[DFT (PBE)] Fe3SnSi in R3m, No. 160, under biaxial strain of -1% in the (0001) plane: mean atomic volume = 14.2 Å³/atom
[DFT (PBEsol)] NbW3 in Cmmm: a-axis lattice constant = 3.174 Å, unit-cell edge length b = 4.489 Å, lattice parameter c = 9.015 Å, density = 16.66 g/cc, average nearest-neighbor distance ⟨dNN⟩ = 2.726 Å, minimum first-shell coordination distance d_min of Nb = 2.749 Å
[LDA (VWN)] BaAl4 in I4/mmm, No. 139: density of states N(E) averaged over approximately EF ± 0.2 eV = 0.269 states/eV per atom
[RPBE] ZrWGe2Si2 in C2, No. 5, at the lattice parameters of TiWGe2Si2: density of states N(E) averaged over approximately EF ± 0.2 eV = 0.286 states/eV per atom
[DFT (PBEsol)] Sn2Si3Ge5 in R3m, No. 160: mean atomic volume = 24.0 Å³/atom
[HSE06@PBE] hexagonal BN, uniaxial [1-100] strain of -1.6%: computed band gap = 4.83 eV [experimental value: unstrained BN (hexagonal, P63/mmc): band gap 6.0 eV (direct)]
[PET-MAD-S 1.6 (machine-learned potential)] TaNb7N8 in Fmm2, No. 42: G_Hill = 201.5 GPa, Young's modulus E in the Hill approximation = 481.9 GPa
[DFT (PBEsol)] β′-MgAg: density = 6.207 g/cc, average nearest-neighbor distance ⟨dNN⟩ = 2.843 Å, a-axis lattice constant = 3.282 Å, avg. NN distance at the Mg site (8 neighbors) = 2.843 Å [experimental value: density 6.05 g/cm³ (beta', single crystal, 250 K), a = 3.23 Å (diffraction)]